Calculated properties

Formula  Symmetry  Case  Theory  Remark  Result  measured
Si₈C₇Ge  #6  (001) plane strained biaxially by -1%  PBE+D3(BJ)  -  electronic density of states near the Fermi level (within about 0.4 eV) 0.092 states/eV per atom  -
LiNa₂F₃  #164  (0001) plane strained biaxially by -2%  PBEsol+D3(BJ)  -  lowest q = 0 optical phonon frequency ν_opt (minus sign if imaginary) 153.7 cm^-1  -
ordered Ga₀.₅Al₀.₅N  #156  -  optB88-vdW  without LO-TO splitting  highest Γ-point phonon frequency 691 cm^-1  -
TiNbO4  Cmmm  +3.38% shear strain between [001] and [010]  MACE-MPA-0 (machine-learned potential)  -  E_strained − E_unstrained 3.447 meV/atom; shearing stress 2.857 GPa  -
PdRb₂F₆  #225  -  r²SCAN  without LO-TO splitting  highest Γ-point phonon frequency 597 cm^-1  -
In₂BAl₃N₆  #8  -  SevenNet-0 (machine-learned potential)  -  volume per atom 11 Å^3/atom  -
NiCoBr₄  -  2D sheet, isotropic in-plane strain of +0.75%  GGA-PBE  -  IP 6.1 eV  -
SnGeRhVS₆  -  2D sheet  GGA-PBEsol  doubtful  IP 4.2 eV  -
ZrHf₂O₆  #71  -  r²SCAN  -  cell length a 3.573 Å; unit-cell parameter b 5.053 Å; lattice constant c 10.72 Å; ρ 9.339 g/cm³; average nearest-neighbor distance ⟨dNN⟩ 2.181 Å; shortest O–X distance (X in the first shell) 2.177 Å  -
TaAuLiBr₆  #146  in the LiAuTaCl₆ lattice  rev-vdW-DF2  -  average nearest-neighbor distance ⟨dNN⟩ 2.523 Å; Br-site bond distance averaged over the first neighbor shell 2.563 Å  -
Al₂CuCo  #123  -  GGA-PBE  -  incompressibility 141 GPa  -
Ga₂AlAs₂Bi  #119  -  GGA-PBE  -  incompressibility 52 GPa  -
Sn₂AsI  #166  -  TPSS  doubtful  electronic density of states near the Fermi level (within about 0.2 eV) 0.128 states/eV per atom  -
BiSbS₂I₂  #31  under uniaxial strain of +1.5% in the [100] direction, other dimensions fixed  HSE06+D3(BJ)  doubtful: the step to a band edge, which was taken from another method's bands, may not hold here  calculated minimum direct band gap 2.335 eV  -
chalcopyrite silver indium selenide  #122  (001) plane strained biaxially by -1%  GGA-PBEsol  -  volume per atom 27 Å^3/atom  unstrained AgInSe2 (I-42d): volume = 27.00 Å³/atom (diffraction)
InPb3  Fm-3m  -  PET-OMat-S (machine-learned potential)  -  lowest q = 0 optical phonon frequency ν_opt (minus sign if imaginary) 43.99 cm^-1  -